DFT results

* Ga4SeS3 in Cm, sheet, 2 layers: rev-vdW-DF2 computed lowest direct bandgap 1.867 eV
* monoclinic BiSb2ScSe3Te3 in No. 6, isolated sheet, 1 layer: HSE06 computed lowest direct bandgap 1.671 eV
* hexagonal tungsten(IV) sulfide in No. 194: optB88-vdW computed lowest direct bandgap 1.741 eV; vs experiment: smallest direct gap 2.0 eV (300 K, A exciton transition energy, exciton binding not added)
* α-cristobalite-like carbon dioxide in No. 92, (100) facet, 4.1 Å film: HSE06@PBE computed lowest direct bandgap 6.900 eV
* monoclinic Ge4SSnTe4 in No. 8: WC computed lowest direct bandgap 0.361 eV
* trigonal Al2InSb3 in No. 156, (11-20) facet, 9.0 Å film: PBEsol+D3 computed lowest direct bandgap 1.178 eV
* In2SbCl in P-6m2, sheet, 1 layer: HSE06 computed lowest direct bandgap 1.715 eV
* In3AlGaP5 in Cm, (010) surface, 8.1 Å film: PBEsol computed lowest direct bandgap 1.235 eV
* hexagonal AlInS3 in No. 194, (10-10) facet, 10.2 Å film: HSE06@PBE computed lowest direct bandgap 2.010 eV
* monoclinic MoS6W2 in No. 8: HSE06@PBE computed lowest direct bandgap 1.864 eV
* orthorhombic copper indium selenide in No. 31, (100) facet, 8.3 Å film: PBE+D3 computed lowest direct bandgap 0.432 eV; vs experiment: bulk CuInSe2 (chalcopyrite, I-42d): band gap 1.04 eV (300 K)
* tetragonal MgO2Zn in No. 141: PBE0@PBE computed lowest direct bandgap 5.454 eV; vs experiment: MgO2Zn (alloy, P63mc): band gap 4.5 eV (film)